[PBE] β-pyrochlore CsO6Os2, biaxial ε_∥ = +1.5%, (001) plane: DOS within ~0.4 eV of E_F = 0.641 states/eV per atom, strain energy per atom = 5.292 meV atom⁻¹, mean biaxial stress (tension positive) = 3.675 GPa
[HSE06@PBE] B1 lithium bromide: theoretical bandgap = 6.16 eV; vs experiment: optical gap 7.2 eV (lowest absorption peak)
[r2SCAN] Sn2TiZrO6 in P4/mmm: conduction-band effective mass = 0.26 m_0
[revPBE] YZnIn in Imma, +1.5% uniaxial strain along [010]: mean atomic volume = 23.1 Å³/atom
[PBEsol] PdIn2 in Immm: formation energy from the elements = -0.29 eV atom⁻¹
[GFN1-xTB (tight binding)] monoclinic SiSn in Cm: mean atomic volume = 26.8 Å³/atom
[SCAN] hexagonal AgIr in P-6m2, at the lattice parameters of CoAg: DOS within ~0.2 eV of E_F = 1.082 states/eV per atom, largest on-site spin moment = 0.001 μB
[PBE] orthorhombic Al3AsSb2 in Imm2, (001)-plane biaxial strain: +2.4%, cell clamped out of plane: theoretical smallest valence-to-conduction band gap at the same k-point = 1.044 eV